First-principles data

compound; symmetry; system; functional; remark; result; expt.
BN; F-43m; -3% biaxial strain in the (001) plane; GGA-PBEsol; -; cell volume per atom 6 Å^3/atom; unstrained BN (F-43m): volume 5.91 Å³/atom (diffraction)
CuIr2W; P4/mmm, No. 123; fixed WIr2Al cell; LDA; -; calculated band gap 0.0 eV; -
2H-SiC; P63mc, No. 186; +4.5% isotropic strain within the (10-10) plane; GFN1-xTB (tight binding); -; "strain energy Es 61.09 meV atom⁻¹; mean in-plane normal stress in the tension-positive convention 18.01 GPa"; -
L12 Tl3La; Pm-3m, No. 221; -; r²SCAN; doubtful; Fermi-surface average of vF 6.309 10⁵ m/s; -